InGa5As6 in P31m
functional: PBEsol
bulk modulus: 67 GPa

ordered Hg0.25Zn0.75S0.5Te0.5 in Cm
functional: MACE-MPA-0+D3(BJ) (machine-learned potential)
bulk modulus: 49 GPa

YLuSc2O6 in R3
functional: PBEsol
bulk modulus: 168 GPa

AlGa5As2Sb4 in C222
functional: PET-OMat-S (machine-learned potential)
bulk modulus: 48 GPa

Ga4Al2Sb2PN3 in Pm
functional: PET-MAD-S 1.6 (machine-learned potential)
bulk modulus: 78 GPa

BiSbSe2Te in C2/m
functional: PET-OMAD-S+D3(BJ) (machine-learned potential)
bulk modulus: 47 GPa
experiment: BiSbSe2Te (alloy, R-3m): bulk modulus = 46.5 GPa (high-pressure X-ray diffraction)

ordered Hf0.5Zr0.5N in C2/m
functional: PBE
bulk modulus: 256 GPa

Ta2VB6 in R-3m
functional: r2SCAN
bulk modulus: 306 GPa

cubic perovskite SrNbO3
functional: r2SCAN
bulk modulus: 190 GPa

ordered InSe0.5S0.5 in P-6m2
functional: MACE-MPA-0+D3(BJ) (machine-learned potential)
bulk modulus: 28 GPa

Mg2MnB6 in C2/m
functional: PET-OMat-S (machine-learned potential)
bulk modulus: 224 GPa

Si3GeSn2 in Imm2
functional: MACE-MPA-0 (machine-learned potential)
bulk modulus: 64 GPa

TiVGeSi3 in C2
functional: PET-MAD-S 1.6 (machine-learned potential)
bulk modulus: 144 GPa

Hg2AsI in R3m
functional: PET-OMAD-S (machine-learned potential)
bulk modulus: 27 GPa

ordered Cd0.8Hg0.2S0.2Se0.8 in R3m
functional: Stillinger-Weber (force field)
bulk modulus: 55 GPa

ordered Mo0.5W0.5Si2 in Cmmm
functional: PBEsol
bulk modulus: 226 GPa

KRbSn2O3 in R-3m
functional: SevenNet-0+D3(BJ) (machine-learned potential)
bulk modulus: 23 GPa

RbKHgO2 in Cmcm
functional: MACE-MPA-0 (machine-learned potential)
bulk modulus: 30 GPa

ordered Mg0.5Cd0.5Se0.75S0.25 in Cm
functional: PET-OMAD-S (machine-learned potential)
bulk modulus: 50 GPa

Co2Ni4P3 in Amm2
functional: PET-OMat-S (machine-learned potential)
bulk modulus: 209 GPa

L12 PtAu3
functional: SevenNet-l3i5 (machine-learned potential)
bulk modulus: 171 GPa

MgFeB4 in P6/mmm
functional: SevenNet-l3i5 (machine-learned potential)
bulk modulus: 237 GPa

ordered CdSe0.5Te0.5 in P3m1
functional: PET-OMat-S (machine-learned potential)
bulk modulus: 39 GPa

InAs
functional: GFN1-xTB (tight binding)
bulk modulus: 52 GPa
experiment: bulk modulus = 59.2 GPa (4-coordinated)

Mg3Cd3S3TeSe2 in P31m
functional: PET-MAD-S 1.6 (machine-learned potential)
bulk modulus: 51 GPa

RuIrPtNiAl4 in Pmmm
functional: PET-OMat-S (machine-learned potential)
bulk modulus: 191 GPa

Ba2Se3S in Pc
functional: LDA
bulk modulus: 40 GPa

zinc blende HgTe
functional: r2SCAN
bulk modulus: 40 GPa
experiment: bulk modulus = 44 GPa (zincblende)

ordered Mg0.5Zn0.25Hg0.25S0.25Te0.75 in Pmm2
functional: PBEsol
bulk modulus: 43 GPa

matlockite-type BaFCl in P4/nmm
functional: r2SCAN
bulk modulus: 47 GPa
experiment: bulk modulus = 62 GPa

MnFe2Co in P3m1
functional: PBEsol
bulk modulus: 314 GPa

Mg5Al3 in C2
functional: PET-MAD-S 1.6 (machine-learned potential)
bulk modulus: 51 GPa